First-principles data

When zinc-blende BN is calculated with PBE0@PBE, the theoretical smallest direct gap is 11.30 eV. As measured, BN (hexagonal layered, P63/mmc) has a smallest direct gap of 6.36 eV (film, 300 K, photocurrent excitation spectroscopy).
We ran PBEsol on tetragonal CaC2 and found that its theoretical smallest direct gap is 2.144 eV.